Computed values

TiNbW2Al12 (I4/mmm) by GGA-PBE -> mean density of states in a window of roughly ±0.4 eV centred on E_F 0.317 states/eV per atom
PtNiGe2 (Pmc21) by GGA-PBEsol -> mean density of states in a window of roughly ±0.2 eV centred on E_F 0.267 states/eV per atom
chromium orthoniobate (I4_1md) by GGA-PBE -> highest spin magnetic moment among all atomic sites 2.327 μB
Sn3Si3Ge2 (Cm) by GGA-PBEsol -> mean density of states in a window of roughly ±0.4 eV centred on E_F 0.167 states/eV per atom
Cs2TiCl3Br3(11-20) slab (R3m), 14.8 Å slab by GGA-PBE (remark: doubtful: it includes the strain energy of another functional's geometry) -> E_surf 0.07 J/m2
WMoTe4 (C2/m), free-standing 2D crystal, 1L by DFT-LDA -> theoretical minimum vertical band gap 1.101 eV
Sn3ZnO4 (Cmmm) by r²SCAN -> mean density of states in a window of roughly ±0.4 eV centred on E_F 0.213 states/eV per atom
B1 lithium hydride(0 0 1) slab, 4.0 Å slab by PBEsol+D3(BJ) -> ionization potential 3.77 eV
Zn2SnSiO6 (R3), Cu substituting for Zn (6-fold site), 1 in 8 by GGA-PBE -> ΔE_sub 2.39 eV
Ga2AlAsSb2 (Cm), neutral Ga vacancy defect (next to 1 As and 3 Sb), 36-atom host supercell by GGA-PBE -> mean radial displacement of the defect's first coordination shell (positive outward) -0.245 Å, greatest distance moved by any host atom 0.287 Å
Pd6GeSi2(10-10) slab (P-62m), 11.3 Å slab by optB88-vdW -> mean density of states in a window of roughly ±0.2 eV centred on E_F 0.268 states/eV per atom
chalcopyrite BeSnAs2 (I-42d) by r²SCAN -> a 5.619 Å, lattice parameter c 11.27 Å
alpha-zinc dichloride(1 1 0) slab, 7.8 Å slab by PET-OMat-S (machine-learned potential) -> E_surf 0.21 J/m2
L11 NiCu(10-10) slab, 5.8 Å slab by optB86b-vdW (remark: doubtful: it includes the strain energy of another functional's geometry) -> E_surf 2.27 J/m2
In3Al3SbP2As3 (P31m) by r2SCAN+D3(BJ) -> empirical Vickers hardness estimate 5.304 GPa, longitudinal wave velocity of the polycrystalline aggregate 5.033 km s⁻¹, v_t (polycrystal) 2.774 km s⁻¹, elastic Debye temperature θ_D 313.6 K
SnS2 (Fd-3m), (001) surface, 5.2 Å film by HSE06@PBE -> theoretical E_gap 2.30 eV [lab value: SnS2 (P-3m1): band gap = 2.1 eV (n-type)]
Cd5ZnSSe5 (Cm) by rSCAN (remark: doubtful: it includes the strain energy of another functional's geometry) -> E_form -0.76 eV per atom
palladium thiophosphate (P-3m1) by HSE06@PBE -> theoretical largest energy gap near the Fermi level 2.515 eV, theoretical HOMO-LUMO energy gap ΔE_HL 2.515 eV [lab value: band gap = 2.12 eV]
Ag2NiSn (P4/nmm), (100) surface, 6.3 Å film by r²SCAN -> mean density of states in a window of roughly ±0.2 eV centred on E_F 0.595 states/eV per atom
Mo2SSeTe2 (P3m1), neutral antisite S on the Se sublattice, supercell size: 24 atoms, reference: pure elements by PET-OMat-S (machine-learned potential) (remark: doubtful: it includes the strain energy of another functional's geometry) -> defect formation enthalpy ΔH_f -0.31 eV
GeSiO4 (C2221), (110) surface, 5.0 Å film by GGA-PBEsol -> E_surf 0.59 J/m2
GaAl2N3 (P3m1), Sn dopant on a Ga site, substitution level 1/4 by GGA-PBEsol -> ΔE_sub 3.30 eV
GaInAsSb(11-20) slab (R3m), 6.5 Å slab by GGA-PBE -> EA 4.43 eV
NbWSe4 (Cm), free-standing 2D crystal, 1L by DFT-LDA -> vacuum work function 5.62 eV